DFT results

formula & symmetry & theory & remark & result & experimental value \\
\hline
monoclinic Na₃AlF₆ & - & optB88-vdW & - & lattice parameter along the a axis 5.397 Å; unit-cell parameter b 5.624 Å; lattice constant c 9.434 Å; interaxial angle β 124.56 ° & a = 5.392, b = 5.601, c = 7.756 Å (monoclinic alpha phase, powder, 5 K, P21/n setting, neutron diffraction, on the paper's own axes) \\
beta-Ag₂Te & - & HSEsol & - & lattice parameter along the a axis 7.904 Å; unit-cell parameter b 4.426 Å; lattice constant c 8.958 Å; interaxial angle β 122.04 ° & a = 8.162, b = 4.467, c = 8.973 Å (monoclinic beta phase, P21/c setting, on the paper's own axes) \\
Ni₂SiO₄ spinel & - & r2SCAN+D4 & - & lattice parameter along the a axis 8.026 Å & a = 8.044 Å (spinel, single crystal, single-crystal X-ray diffraction) \\
Tl₄Ta₂S₁₁ & P-1 & RPBE & it relaxed far from the starting structure & lattice parameter along the a axis 8.943 Å; unit-cell parameter b 9.889 Å; lattice constant c 14.015 Å; unit cell angle ∠(b, c) 74.27 °; interaxial angle β 87.67 °; γ 84.18 ° & - \\